First-principles data

According to GGA-PBEsol, HfSc2SrO6 [R-3] (remark: without LO-TO splitting) has an ω_max(Γ) of 712 cm-1.
At the HSE level, Al7As3Sb4 [R3] shows a calculated direct gap E_g,dir of 2.296 eV.
According to GFN1-xTB (tight binding), MoCo3Si4 [R3] (+1% biaxial strain in the (0001) plane) has a strain energy per atom of 1.094 meV atom⁻¹ and a mean in-plane stress σ_∥ (positive = tensile) of 1.423 GPa.
At the rVV10 level, PtTaS3Se [P3m1] shows a lowest optical phonon frequency at Γ (imaginary shown as negative) of 26.69 cm-1.
According to CAM-B3LYP, MnPbLi2Cl6 [P-1] (spins up-up-down) has a largest on-site spin moment of 4.536 μ_B and a relative total energy (ferromagnetic start = 0) of -0.260 meV per Mn atom.
At the GAM level, Ba2OTe [P4/nmm] shows an electron band mass of 0.41 m0.
At the sX-LDA level, rock-salt BaO [Fm-3m] (+4.5% shear strain between [001] and [110]) shows a calculated band gap of 2.83 eV. Experimentally, unstrained BaO (rocksalt, Fm-3m) has a band gap of 4.0 eV.
At the r²SCAN level, Ga4SiC4 [P6_3mc] (+1.5% biaxial strain in the (0001) plane, other dimensions held) shows an electron band mass of 0.27 m0.
At the GGA-PBEsol level, Ge2C3 [C2/m] shows a median optical transition energy of 5.084 eV.
According to r²SCAN, GeSi7 [Cm] (-0.8% biaxial strain in the (010) plane) has a d_max from Ge to its first coordination shell of 2.386 Å and a strain perpendicular to the (010) plane of 0.389 %.
According to GGA-PBEsol, AuIr3 [I4/mmm] has a formation energy of 0.32 eV per atom.
At the GGA-PBEsol level, YbLiO2 [R-3m] shows a density ρ of 7.759 g/cc, a mean nearest-neighbor separation of 2.229 Å, an a-axis lattice constant of 3.255 Å, a lattice parameter c of 14.83 Å and an average distance from the O site to its 6 nearest neighbors of 2.250 Å.
At the PET-OMAD-S (machine-learned potential) level, MgSbTe2Br [C2/m] shows a V/N of 30.9 Å³ per atom.
According to HSE06+D3, CFN [I4mm] (at 4 GPa) has a V/N of 13.2 Å³ per atom.
At the SevenNet-l3i5 (machine-learned potential) level, NbZrHfSb [I4/mmm] (remark: without LO-TO splitting) shows an ω_max(Γ) of 153 cm-1.
At the GW (G0W0 from r2SCAN) level, ordered Mg0.8Zn0.2S [R3m] (-0.75% uniaxial strain along [11-20]) shows a calculated band gap of 4.45 eV.
At the vdW-DF-cx level, Ru4CuNi2Pt [P4mm] shows an average DOS within approximately ±0.2 eV of the Fermi level of 1.267 states/eV per atom.
At the SevenNet-l3i5 (machine-learned potential) level, Cu3Au-type PtNi3 shows an isotropic shear modulus μ (Hill approximation) of 76.64 GPa, a Young's modulus (Voigt–Reuss–Hill average) of 205.2 GPa, a second-order elastic constant C11 of 279.5 GPa, a second-order elastic constant C12 of 178.8 GPa, a second-order elastic constant C44 of 101.6 GPa and a ν (Hill average) of 0.339.
At the HSE level, Rb4TeSSe4 [Cm] (+0.8% biaxial strain in the (100) plane) shows a d_max from Te to its first coordination shell of 2.541 Å.
According to DFT-LDA, MoTaSi2C4 [P3m1] (at 6 GPa) has an average DOS within approximately ±0.2 eV of the Fermi level of 0.390 states/eV per atom.
According to PBEsol+D3(BJ), cubic perovskite CdCsF3 [Pm-3m] has a median optical transition energy of 12.63 eV.
At the r²SCAN level, Ti4MgCaO10 [Amm2] (+1% uniaxial strain along [001]) shows a V/N of 14.0 Å³ per atom.
According to HSE06+D3, C4H6I2N2Zn [Cmcm] (at 2 GPa) has a calculated band gap of 4.90 eV.
According to HSE, InCdTiCl6 [P312] has a total magnetic moment per atom of 0.11 μ_B/atom.
At the GGA-PBEsol level, WVZr [Imma] (+2.4% uniaxial strain along [001], other dimensions held) shows an average DOS within approximately ±0.2 eV of the Fermi level of 1.214 states/eV per atom, a strain energy per atom of 7.090 meV atom⁻¹ and an applied uniaxial stress (σ > 0 for tension) of 5.606 GPa.
At the SCAN+rVV10 level, Ti2Hf3Se7Te3 [P3m1] shows a formation energy of -1.20 eV per atom.
According to ωB97X, GdTlS2 [R-3m] has a calculated band gap of 6.17 eV.
At the r²SCAN level, wurtzite-stannite Cu2MgSiS4 (+1% biaxial strain in the (001) plane) shows a V/N of 18.8 Å³ per atom. As measured, unstrained Cu2MgSiS4 (Pmn21) has a volume of 18.83 Å³/atom (293 K, diffraction).
According to GGA-PBEsol, Eu2Cs2AsSb [P4mm] has a density ρ of 5.263 g/cc, a mean nearest-neighbor separation of 3.298 Å, an a-axis lattice constant of 5.325 Å, a lattice parameter c of 8.527 Å and an average distance from the Eu site to its 4 nearest neighbors of 3.118 Å.
According to rMGGAC, NaSbTe2 [R3m] (remark: doubtful) has an electron band mass of 0.21 m0.
According to DFT-LDA, GeSnS2Te2 [P-3m1] (remark: doubtful: it includes the strain energy of another functional's geometry) has a formation energy of -0.20 eV per atom.
According to HSE, Ga3B4N6As [R3m] (on the lattice of Al3B4N6As) has a calculated band gap of 0.00 eV.